First-principles data

Crystal  Space group  Case  Functional  Result  experiment
C$_4$H$_{10}$N$_2$O$_2$  Pnma, No. 62  biaxial ε$_∥$ = +1.6%, (100) plane  r2SCAN+D4  calculated min. direct gap 4.783 eV  -
B$_4$BiAsSb$_2$  Amm2, No. 38  -  B3PW91  calculated min. direct gap 1.626 eV; median energy of optical excitations 5.919 eV  -
ordered In$_{0.25}$Al$_{0.75}$Sb$_{0.625}$As$_{0.375}$  P3m1, No. 156  biaxial ε$_∥$ = -0.5%, (0001) plane  HSE06  calculated min. direct gap 0.384 eV; median energy of optical excitations 4.331 eV  -
ordered GaP$_{0.875}$Sb$_{0.125}$  I$\bar{4}$2m, No. 121  biaxial ε$_∥$ = +1.6%, (001) plane  HSE06  calculated min. direct gap 1.797 eV  -
BaSe$_2$Te  P$\bar{4}$2$_1$m, No. 113  -  M06-SX  calculated min. direct gap 2.226 eV  -
Al$_2$CaP$_2$  R$\bar{3}$m, No. 166  fixed CaAl$_2$As$_2$ cell  HSE06  calculated min. direct gap 1.724 eV  -
RbAlAsH  P63mc  -  HSE06  calculated min. direct gap 2.947 eV; G$_H$ 24.28 GPa; Hill-averaged Young's modulus 59.58 GPa; elastic stiffness c11 82.33 GPa; elastic stiffness c12 29.04 GPa; elastic stiffness c13 15.85 GPa  -
AlAgSiTe$_4$  I$\bar{4}$, No. 82  [001] axis strained by +2.4%, remaining dimensions unchanged  WC  calculated min. direct gap 1.486 eV  -
C$_{16}$H$_{11}$ClO  P1, No. 1  -  HSE06+D3(BJ)  calculated min. direct gap 3.053 eV; hole conductivity effective mass (directional harmonic mean) 2.582 m0  -
In3Al2PSb4  C2  +3% biaxial strain in the (001) plane, other dimensions held  r2SCAN50  calculated min. direct gap 2.547 eV  -
AuAgK$_2$Rb$_2$P$_2$  Pm, No. 6  biaxial ε$_∥$ = -1.5%, (010) plane  HSE06  calculated min. direct gap 1.693 eV; strain-induced change in total energy 1.991 meV per atom; average in-plane stress (σ$_{xx}$ + σ$_{yy}$)/2 (tensile > 0) -0.698 GPa  -
Cu$_3$Al$_3$SeS$_5$  P31m, No. 157  -  HSE06  calculated min. direct gap 2.398 eV; hole conductivity effective mass (directional harmonic mean) 0.968 m0  -
H$_6$SeSBr$_2$  R3m, No. 160  +1% biaxial strain in (0001), no Poisson relaxation  sX-LDA  calculated min. direct gap 5.073 eV  -
BeNaKGeBr$_6$  R3, No. 146  -  HSE06  calculated min. direct gap 4.686 eV; hole conductivity effective mass (directional harmonic mean) 3.513 m0  -
Sc$_2$S$_2$Te  Immm, No. 71  -  QSGW  calculated min. direct gap 2.797 eV  -
C$_8$H$_{18}$As$_2$O$_4$  C2/m, No. 12  at a pressure of 2 GPa  DD-RSH-CAM  calculated min. direct gap 7.467 eV  -
CH$_4$N$_2$Se  Pnma, No. 62  -  HSE06+D3  calculated min. direct gap 4.240 eV  -
ordered Hg$_{0.2}$Zn$_{0.8}$S$_{0.4}$Se$_{0.6}$  R3m, No. 160  biaxial ε$_∥$ = -0.8%, (10$\bar{1}$0) plane  HSE06  calculated min. direct gap 1.856 eV; strain-induced change in total energy 1.126 meV per atom; average in-plane stress (σ$_{xx}$ + σ$_{yy}$)/2 (tensile > 0) -0.897 GPa  -
ordered K$_{0.75}$Na$_{0.25}$NbO$_3$  Im$\bar{3}$m, No. 229  biaxial ε$_∥$ = -3.6%, (111) plane  HSE06  calculated min. direct gap 2.878 eV  -
SnAl$_2$Se  I$\bar{4}$2d, No. 122  -  DD-r2SCANH  calculated min. direct gap 1.694 eV  -
Bi2WO6  Aea2  -1% biaxial strain in the (100) plane  HSE06  calculated min. direct gap 3.431 eV; strain-induced change in total energy 1.129 meV per atom; average in-plane stress (σ$_{xx}$ + σ$_{yy}$)/2 (tensile > 0) -1.196 GPa  -
Mg2Ga2S5  P-3m1  -1% biaxial strain in the (0001) plane  HSE06+D3  calculated min. direct gap 2.559 eV; strain-induced change in total energy 2.104 meV per atom; average in-plane stress (σ$_{xx}$ + σ$_{yy}$)/2 (tensile > 0) -1.568 GPa  -
tetragonal Y2SiCrO8  I-4, No. 82  at a pressure of 4 GPa  HSE06  calculated min. direct gap 2.129 eV; median energy of optical excitations 7.372 eV  -
ZrBa$_2$O$_2$Se$_2$  I4/mmm, No. 139  fixed Sr$_2$ZrO$_2$Se$_2$ cell  DD-RSH-CAM+SOC  calculated min. direct gap 2.543 eV  -
ordered K$_{0.5}$Na$_{0.5}$TaO$_3$  Amm2, No. 38  biaxial ε$_∥$ = +1.5%, (001) plane  HSE06@PBE  calculated min. direct gap 4.138 eV  -
CdUO$_4$  R$\bar{3}$m, No. 166  biaxial ε$_∥$ = +1.5%, (0001) plane  DD-RSH-CAM  calculated min. direct gap 4.747 eV  -
TaNa$_3$F$_8$  C2/c, No. 15  at a pressure of 2 GPa  SCAN  calculated min. direct gap 5.577 eV  -
Ge$_3$SbO$_4$F$_3$  R3, No. 146  fixed Ge$_3$PO$_4$F$_3$ cell  r2SCAN+rVV10  calculated min. direct gap 3.143 eV  -
ordered Ba$_{0.25}$Ca$_{0.75}$GeO$_3$  Pm, No. 6  biaxial ε$_∥$ = -1.2%, (100) plane  PBEsol  calculated min. direct gap 1.563 eV  -
C$_5$H$_5$FBrN  P2$_1$/m, No. 11  at a pressure of 3 GPa  DD-r2SCANH  calculated min. direct gap 4.806 eV  -
CsCl-type SrTe  -  at a pressure of 2 GPa  M06-SX  calculated min. direct gap 0.989 eV; hole conductivity effective mass (directional harmonic mean) 0.260 m0; median energy of optical excitations 5.599 eV  SrTe (Fm-3m) at ambient pressure: smallest direct gap 3.6 eV (optical spectroscopy)
ordered In$_{0.625}$Ga$_{0.375}$Se$_{0.875}$S$_{0.125}$  P3m1, No. 156  -  optB88-vdW  calculated min. direct gap 0.559 eV  -